{"compound": "cubic ordered Cs0.25Rb0.75H", "space_group": "Pm-3m, No. 221", "method": "PBE", "remark": "doubtful: it includes the strain energy of another functional's geometry", "energy of formation [eV/atom]": -0.1}
{"compound": "cubic ordered Ta0.25Nb0.75", "space_group": "Fm-3m, No. 225", "system": "(110)-oriented surface, 4.7 Å thick film", "method": "PBEsol", "remark": "doubtful: it includes the strain energy of another functional's geometry", "surface energy [J/m2]": 2.4}
{"compound": "monoclinic HfSn3O8", "space_group": "C2/m, No. 12", "system": "F substitutional on O (site 3 of 3), on 1 of 16 sublattice sites", "method": "PBE", "calculated widest gap near the Fermi level [eV]": 1.647, "calculated gap between filled and empty levels [eV]": 0.000}
{"compound": "orthorhombic ordered Zr0.5Ti0.5O2", "space_group": "Pmn2_1, No. 31", "system": "(100)-oriented surface, 7.8 Å thick film", "method": "HSE06", "calculated smallest direct gap [eV]": 5.543, "measured": "bulk Zr0.5Ti0.5O2 (alloy, Pbcn): band gap = 3.65 eV (diffuse reflectance at room temperature)"}
{"compound": "orthorhombic TiCr2Si6", "space_group": "C222, No. 21", "system": "(001)-oriented surface, 19.0 Å thick film", "method": "PBE", "remark": "doubtful", "surface energy [J/m2]": 1.9}
{"compound": "hexagonal Na3Bi", "space_group": "P63/mmc", "method": "PBE", "calculated gap between filled and empty levels [eV]": 0.000}
{"compound": "tetragonal diplatinum silicide", "system": "neutral native Si interstitial, 24-site supercell, μ_Si at the Si-rich limit", "method": "PBEsol", "defect formation energy [eV]": 2.1}
{"compound": "hexagonal NbMo3S8", "space_group": "P-6m2, No. 187", "method": "optB88-vdW", "density of states within about 0.4 eV of the Fermi level [states/eV per atom]": 0.191}